Simulation summary

| Formula | Space group | Case | lab value | Functional | Remark | Calculated band-gap energy [eV] |
|---|---|---|---|---|---|---|
| titanium oxide (TiO2) | Pnma | (010) facet, 5.7 Å slab | bulk TiO2 (anatase, I41/amd): band gap = 3.28 eV (commercial powder, 9 m2/g) | HSE06 hybrid DFT | - | 5.00 |
| ordered ZnSe0.5Te0.5 | P3m1 | - | ZnSe0.5Te0.5 (alloy, F-43m): band gap = 2.3 eV | DFT (PBE) | - | 0.57 |
| GeSiN2O | P2_1 | - | - | DFT (PBEsol) | - | 3.79 |
| In4AlGa3O12 | R3 | - | - | r2SCAN meta-GGA | - | 2.36 |
| 3R-GaSe | - | 2D form, 4-layer slab | GaSe (R3m): band gap = 3.5 eV (film, doped, 1 layer, 77 K, Scanning tunnelling spectroscopy) | HSE06@PBE | - | 1.81 |
| Ti-Ag compound TiAg3 | Pm-3m | (111) facet, 4.7 Å slab | - | DFT (PBEsol) | - | 0.00 |
| m-GaTe | - | 2D form, 2-layer slab | GaTe (C2/m): band gap = 1.67 eV (nanostructure, 4 layers, room-temperature photoluminescence peak) | PBE+D3 | doubtful: the k-mesh, or the interpolation on it, may be too coarse | 0.92 |
| ScInN2 | P3m1 | (11-20) surface, 3.5 Å film | - | DFT (PBEsol) | - | 1.56 |
| TaMoCN | P-6m2 | (11-20) surface, 4.4 Å film | - | DFT (PBEsol) | - | 0.00 |
| InGaSe2 | Cm | sheet, 3 layers | - | HSE06@PBE | - | 1.53 |
| ZrGe2Si3N8 | C2/m | - | - | HSE06@PBE | - | 2.33 |
| TiIn | Imma | - | - | WC | - | 0.00 |